Calculated properties

GaSbSeTe₂, two-dimensional structure; DFT-r2SCAN; theoretical minimum direct energy gap: 0.874 eV
rocksalt NaI; DFT-HSE06; theoretical minimum direct energy gap: 4.708 eV [measured: band gap 5.89 eV]
Al₃PAsSb [P3m1], shear strain of +2.25% between the [0001] and [112̄0] directions; PBE0@PBE; theoretical minimum direct energy gap: 2.057 eV
Sr₂CaO₃ [P3̄m1], under biaxial strain of +2.4% in the (0001) plane; DFT-PBEsol; theoretical minimum direct energy gap: 3.447 eV
zinc-blende AlP [F-43m]; DFT-PBE; theoretical minimum direct energy gap: 3.238 eV [measured: smallest direct gap 3.63 eV (zincblende, 4 K, optical)]
BC8 C; PBE0@PBE; theoretical minimum direct energy gap: 4.207 eV [measured: C (diamond, Fd-3m): smallest direct gap 7.3 eV (298 K)]
PbSnO2 [P4mm]; HSE06@PBE; theoretical minimum direct energy gap: 2.385 eV
La2ScInO6 [P4/mmm]; DFT-PBE; theoretical minimum direct energy gap: 2.745 eV
HfSi₄C₅ [P3m1]; HSE06@PBE; theoretical minimum direct energy gap: 2.226 eV
SnSi₂O₆ [C2], under biaxial strain of -2.4% in the (100) plane; HSE06@PBE; theoretical minimum direct energy gap: 5.474 eV
Tl2As2SnS6 [P-3], -2.4% biaxial strain in the (0001) plane; HSE06@PBE; theoretical minimum direct energy gap: 2.039 eV [measured: unstrained Tl2As2SnS6 (P-3): optical gap 1.68 eV (at an unstated temperature, by diffuse reflectance)]
Ga₂AlN₃ [P3̄m1]; DFT-PBE; theoretical minimum direct energy gap: 2.388 eV [measured: Ga2AlN3 (alloy, P63mc): band gap 4.09 eV (film, photoluminescence peak)]